[DFT-r2SCAN] trigonal Zn2NiO3 (P-3m1), on the lattice of Mn2NiO3: calculated band-gap energy = 1.36 eV
[DFT-PBEsol] trigonal TiSiO4 (P-3m1): calculated band-gap energy = 3.32 eV
[rVV10] SnZnSe2 (P-6m2): calculated band-gap energy = 0.21 eV
[DFT (LDA)] B1 CeSb, -1% biaxial strain in the (001) plane: average Fermi velocity = 0.531 10⁵ m/s, largest local spin magnetic moment μ_spin = 1.096 Bohr magnetons; vs measured: unstrained CeSb (Fm-3m): ordered moment = 2.06 μB (for Ce)
[DFT-r2SCAN] rhombohedral ordered AlP0.2As0.8 (R3m): cell volume per atom = 22.4 A^3/atom
[DFT-PBEsol] WTe2, atomically thin sheet: conduction band minimum below the vacuum level = 2.96 eV
[rev-vdW-DF2] trigonal Zn2BiBr (P3m1): DOS within ~0.2 eV of E_F = 0.182 states/eV per atom, average Fermi velocity = 4.250 10⁵ m/s
[DFT-PBE] SrMg4Ti (P-6m2): DOS within ~0.4 eV of E_F = 0.861 states/eV per atom, spin polarization near the Fermi level = -6.52 %, largest local spin magnetic moment μ_spin = 1.061 Bohr magnetons
[revPBE] monoclinic Ga3PAs2 (Cc): formation enthalpy = -0.38 eV per atom
[PET-OMat-S (machine-learned potential)] rhombohedral In4SiGe3O14 (R-3m), -3% uniaxial strain along [1-100]: cell volume per atom = 10.6 A^3/atom
[DFT-r2SCAN] CsHg4As3 (P4/mmm): DOS within ~0.2 eV of E_F = 0.325 states/eV per atom
[DFT-PBE] rhombohedral ordered Hf0.5Zr0.5O2 (R-3m): lattice parameter a = 3.603 Å, c = 17.65 Å, crystal density = 8.377 g/cm³, mean NN distance = 2.201 Å, minimum nearest-neighbour distance for Zr = 2.210 Å
[MACE-MPA-0 (machine-learned potential)] trigonal Pb3Se2Te (P-3m1), +1.5% biaxial strain in the (0001) plane: cell volume per atom = 32.3 A^3/atom
[DFT-PBEsol] TaCo2Al (P4/mmm), no spin: lattice parameter a = 4.207 Å, c = 2.867 Å, crystal density = 10.66 g/cm³, mean NN distance = 2.545 Å
[PET-OMAD-S+D3(BJ) (machine-learned potential)] trigonal MgCdPI (P3m1), +1% biaxial strain in the (0001) plane: energy difference ΔE with respect to the unstrained lattice = 1.949 meV per atom, mean biaxial stress (tension positive) = 0.985 GPa
[DFT-PBE] face-centered cubic Pd: cell volume per atom = 15.5 A^3/atom; vs measured: volume = 14.71 Å³/atom (diffraction)